Calculated properties

monoclinic Sr3MoO6 (space group P21/c) by HSE06 hybrid DFT => calculated least direct gap 3.72 eV
perovskite MnSnO3 (space group Pnma) by r²SCAN+U => calculated least direct gap 1.66 eV, calculated band gap with spin-orbit coupling 1.63 eV
orthorhombic GeS2 (space group Ibam) by HSE06+D3 => calculated least direct gap 3.29 eV, density 3.06 g/cm³, energy above competing phases 40 meV/atom [lab value: GeS2 (phase not stated): density 2.94 g/cm³ (287 K)]
BaSnS3 (space group Pnma) by HSE06 hybrid DFT => calculated least direct gap 1.95 eV
perovskite CaHfS3 by HSE06 hybrid DFT => calculated least direct gap 2.32 eV
NbV3O8 (space group Cm) by r²SCAN+U => calculated least direct gap 1.14 eV, calculated band gap with spin-orbit coupling 1.08 eV
rhombohedral Ca2BC3O5N3 (space group R3) by HSE06 hybrid DFT => calculated least direct gap 5.70 eV, density 2.65 g/cm³, energy above competing phases 45 meV/atom
BeAlSiO3N (space group Pca21) by HSE06 hybrid DFT => calculated least direct gap 4.38 eV
trigonal ordered Mg0.5Zn0.5S (space group P3m1) by HSE06 hybrid DFT => calculated least direct gap 3.67 eV
Sr3NiO4 (space group Cmcm) by HSE06 hybrid DFT => calculated least direct gap 4.15 eV, calculated band gap with spin-orbit coupling 3.85 eV
PdGe2O6 (space group P-31m) by HSE06 hybrid DFT => calculated least direct gap 2.04 eV, density 6.74 g/cm³, energy above competing phases 145 meV/atom
trigonal Na2Ba3Zr(PO4)4 (space group P-3) by HSE06 hybrid DFT => calculated least direct gap 4.08 eV
monoclinic CsLaSiO4 (space group P21/c) by r2SCAN meta-GGA => calculated least direct gap 4.97 eV
Cu2BeSnS4 (space group I-42m) by HSE06 hybrid DFT => calculated least direct gap 1.16 eV
rhombohedral SiC (space group R-3m) by HSE06 hybrid DFT => calculated least direct gap 2.03 eV [lab value: SiC (3C, F-43m): smallest direct gap 6.0 eV (298 K)]
KZnInAs2 (space group Pnma) by HSE06+D3 => calculated least direct gap 0.90 eV, density 5.08 g/cm³, energy above competing phases -11 meV/atom
hexagonal Ca2BeSiF2 (space group P63/mmc) by HSE06 hybrid DFT => calculated least direct gap 1.14 eV
Ra3GaN3 (space group Pnma) by HSE06 hybrid DFT => calculated least direct gap 1.03 eV
BiGaO3 (space group R3c) by r2SCAN meta-GGA => calculated least direct gap 3.80 eV
CuSbTe2 (space group P63mc) by r2SCAN meta-GGA => calculated least direct gap 0.63 eV
monoclinic MnSc2Se2S2 (space group Cm) by HSE06 hybrid DFT => calculated least direct gap 1.81 eV, density 4.00 g/cm³, energy above competing phases 35 meV/atom
monoclinic Cu2Se (space group P21/c) by HSE06 hybrid DFT => calculated least direct gap 1.06 eV [lab value: Cu2Se (α, Fm-3m): band gap 1.25 eV]
KMgBi (space group P4/nmm) by HSE06 hybrid DFT => calculated least direct gap 1.05 eV [lab value: band gap 0.02 eV (single crystal, 5.2 K, scanning tunnelling spectroscopy)]
TcGa2Sn (space group P42/mnm) by HSE06 hybrid DFT => calculated least direct gap 0.96 eV